Simulation summary

## TaNbCo3Al3 (space group P4mm)
PBEsol results
enthalpy of formation: -0.24 eV atom⁻¹

## cubic Sb<sub>2</sub>Ga<sub>2</sub>PAs<sub>3</sub> (space group #216)
PBEsol results
enthalpy of formation: 0.18 eV atom⁻¹

## monoclinic PtPd<sub>7</sub>Zr<sub>4</sub>Mg<sub>4</sub> (space group #8)
PBEsol results
enthalpy of formation: -0.69 eV atom⁻¹

## monoclinic WRe<sub>4</sub>Ta<sub>2</sub> (space group #12)
r2SCAN-L results
enthalpy of formation: -0.12 eV atom⁻¹

## tetragonal CuPt<sub>6</sub>Fe (space group #123)
BLYP results
enthalpy of formation: -0.18 eV atom⁻¹

## hexagonal Hg<sub>3</sub>Ni<sub>2</sub>Zr (space group #191)
r2SCAN results
enthalpy of formation: 0.28 eV atom⁻¹

## HfRh (space group Pmma)
r2SCAN+SOC results
remark: doubtful: it includes the strain energy of another functional's geometry
enthalpy of formation: -0.89 eV atom⁻¹
observed: HfRh (Pm-3m): formation enthalpy = -191.6 kJ/mol (experimental value quoted from Topor and Kleppa)

## Ga4NP2As (space group P3m1)
mBEEF results
remark: doubtful: it includes the strain energy of another functional's geometry
enthalpy of formation: -0.27 eV atom⁻¹